* monoclinic SnSi3O8 (space group C2), external pressure of 5 GPa: PBE volume 13.0 Å³ per atom
* Ge8Si7C (space group Cm), -0.8% uniaxial strain along [001]: PET-OMat-S (machine-learned potential) volume 20.3 Å³ per atom
* tetragonal TiCoNiSi6 (space group I4mm), +1.5% strain applied along the [100] axis: PBE volume 14.4 Å³ per atom
* orthorhombic Mn2CoNi (space group Pmmm): PBEsol (remark: not the ground state) volume 10.3 Å³ per atom
* monoclinic Sn2GeSi (space group Cm), +0.8% strain applied along the [100] axis: GFN1-xTB (tight binding) volume 27.8 Å³ per atom
* monoclinic Si5GeN8 (space group Pm): PBEsol volume 10.8 Å³ per atom
* Pt5Pd3Si8 (space group Pm), +2% uniaxial strain along [001]: PET-OMAD-S (machine-learned potential) volume 14.8 Å³ per atom
* Bi3V3N8 (space group Pm), -2.4% uniaxial strain along [100]: PET-OMat-S (machine-learned potential) volume 16.2 Å³ per atom
* cubic HfPd5 (space group F-43m), external pressure of 5 GPa: PET-OMat-S (machine-learned potential) volume 16.0 Å³ per atom
* beta-tin, -2.4% strain applied along the [110] axis: PBEsol volume 27.2 Å³ per atom; vs experiment: unstrained Sn (I41/amd): volume = 27.06 Å³/atom (298 K, diffraction)
* trigonal NiPd (space group P-3m1): CHGNet 0.3.0 (machine-learned potential) volume 13.3 Å³ per atom
* hexagonal Pt2Sb3 (space group P6_3/mmc): PBEsol volume 22.2 Å³ per atom
* orthorhombic MnFeCo2Ni4 (space group Pmm2), -1% strain applied along the [100] axis: PBE volume 11.2 Å³ per atom
* rhombohedral LuAlO3 (LuAP) (space group R3c), (0001)-plane biaxial strain: +1.6%: PET-MAD-S 1.6 (machine-learned potential) volume 10.2 Å³ per atom
* orthorhombic Ta2O5 (tantala) (space group Pmm2), (100)-plane biaxial strain: +1%: PBE volume 13.0 Å³ per atom; vs experiment: unstrained Ta2O5 (Pmmm): volume = 12.73 Å³/atom (diffraction)
* trigonal ZrMoN2 (space group P-3m1), +1% strain applied along the [0001] axis: PBEsol volume 10.9 Å³ per atom
* antiperovskite Y3InC: revPBE volume 24.2 Å³ per atom
* trigonal PbTi2SiO8 (space group P3m1): SevenNet-0 (machine-learned potential) volume 25.1 Å³ per atom
* layered hexagonal scandium mononitride: PBEsol volume 13.1 Å³ per atom; vs experiment: ScN (Fm-3m): volume = 11.39 Å³/atom (diffraction)
* tetragonal Nd2Mn3FeSi4 (space group P-4m2): PBE volume 16.3 Å³ per atom
* trigonal In4GaAlN6 (space group P3m1), -1% strain applied along the [11-20] axis: LDA volume 13.6 Å³ per atom
* LiZrS2 (space group R3m): PET-OMat-S (machine-learned potential) volume 18.2 Å³ per atom
* Ge6S3Se2Te (space group P4/mmm): SevenNet-l3i5 (machine-learned potential) volume 22.4 Å³ per atom
* trigonal InGaAlP3 (space group P3m1), (10-10)-plane biaxial strain: -1%: PET-OMat-S (machine-learned potential) volume 22.3 Å³ per atom
* YSc2AlN4 (space group I-4m2), +1.5% biaxial strain in the (001) plane: PET-OMat-S (machine-learned potential) volume 12.1 Å³ per atom
* Ni (space group Fm-3m): PBE volume 10.9 Å³ per atom; vs experiment: volume = 10.94 Å³/atom (293 K, diffraction)
* rhombohedral Ga3ScO6 (space group R3): PBE volume 10.6 Å³ per atom
* monoclinic NiMo3 (space group P2/m): MACE-MPA-0 (machine-learned potential) volume 14.5 Å³ per atom
* cubic CsTlBr3 (space group Pm-3m), +1.5% strain applied along the [110] axis: PET-OMAD-S (machine-learned potential) volume 37.6 Å³ per atom
* trigonal Hf2S3Se (space group P3m1): PBE+D3(BJ) (remark: doubtful) volume 22.6 Å³ per atom
* Al2AsP (space group P3m1), +3% biaxial strain in the (10-10) plane: PBEsol volume 22.6 Å³ per atom
* rutile titania (space group P4_2/mnm), +1% strain applied along the [001] axis: MACE-MPA-0 (machine-learned potential) volume 10.7 Å³ per atom; vs experiment: unstrained TiO2 (P42/mnm): volume = 10.40 Å³/atom (diffraction)